Cu, -1% (001) biaxial strain by EAM (force field) => E_strained − E_unstrained 0.856 meV/atom, mean in-plane stress (negative in compression) -1.202 GPa
Al by TPSS => N(EF) 0.414 states/eV per atom, average Fermi velocity 14.09 10⁵ m/s
MgHg3Zn4S8 [Pm] by PBE0@PBE => computed bandgap 2.48 eV
In2GaAlSb4 [P-4m2] by MACE-MPA-0 (machine-learned potential) => ΔEf -0.13 eV per atom
GeSb2S4, two-dimensional crystal by PBE0@PBE => computed Eg^dir 1.423 eV
VOCl [Pmmn] by LDA => electronic density of states near the Fermi level (within about 0.2 eV) 0.979 states/eV per atom, spin polarisation in the vicinity of the Fermi level 100 %, maximum atom-resolved spin moment 1.800 μB; vs experiment: ordered moment 1.3 μB (for V, 2 K, neutron powder diffraction)
CsTlBrF2 [Imm2], ε_[001] = -1%, uniaxial by MACE-MPA-0+D3(BJ) (machine-learned potential) => E_strained − E_unstrained 0.125 meV/atom, σ_uniaxial (tensile > 0) -0.153 GPa
TiGe [F-43m] by LDA => volume 23.1 A^3/atom
Cd2AlNbS6 [R3], (11-20) plane strained biaxially by +1.5%, remaining dimensions unchanged by PBE => CBM effective mass 0.33 m_0
In6N5P [P3m1], +1.6% (0001) biaxial strain by PBEsol => volume 17.2 A^3/atom
Hf2Zr3TaN6 [P3m1], -3% (0001) biaxial strain by SevenNet-l3i5 (machine-learned potential) => E_strained − E_unstrained 35.83 meV/atom, mean in-plane stress (negative in compression) -17.10 GPa
Co3NiAl4 [Im-3m] by PBE => net magnetization 0.12 μB/atom
ScCu2GaO4 [P-3m1], +1.5% (0001) biaxial strain by PBEsol => CBM effective mass 0.47 m_0
BaSrZrTiO6 [Pmm2], -1.5% uniaxial strain along [001] by PBE => E_strained − E_unstrained 1.627 meV/atom, σ_uniaxial (tensile > 0) -2.362 GPa
Li3NbS4 [P-43m] by PBE => volume 28.5 A^3/atom
CoAg2Cu [Pmm2], under 6 GPa pressure by LDA => computed bandgap 0.00 eV
cubic perovskite TlNiF3 by PBE => mass density 7.488 g/cc, mean nearest-neighbor separation 2.242 angstrom, a-axis length 4.140 angstrom, mean bond length between the Tl site and its 12 nearest neighbours 2.928 angstrom; vs experiment: a = 4.11 Å (cubic perovskite, metastable high-pressure phase)
ZnSiN2 [R-3m], +1.8% [0001]/[11-20] shear strain by PBEsol (remark: doubtful) => directionally averaged hole effective mass (harmonic mean) 0.659 m_0
CdZnSe2 [P3m1] by PBE => ΔEf -0.64 eV per atom
TaW2Si6 [C2/m] by r2SCAN => electronic density of states near the Fermi level (within about 0.2 eV) 0.227 states/eV per atom
KNbO3 [P4mm], ε_[110] = -0.75%, uniaxial by PBEsol (remark: doubtful) => CBM effective mass 0.39 m_0
Sc3C2F [P-3m1], P3m1 ordering, 17% unlike pairs by r2SCAN => volume 13.4 A^3/atom
In2AlGaO6 [R3], -2% (0001) biaxial strain by PBE => lowest zone-center optical phonon frequency (negative if imaginary) 139.2 cm⁻¹, relative permittivity εr (electronic contribution, averaged over directions) 4.368, static refractive index n(0) averaged over directions 2.090, optical birefringence (extraordinary minus ordinary) -0.046
InGaS2, two-dimensional crystal, ε_biax = +1% in plane by HSE06 => computed bandgap 2.87 eV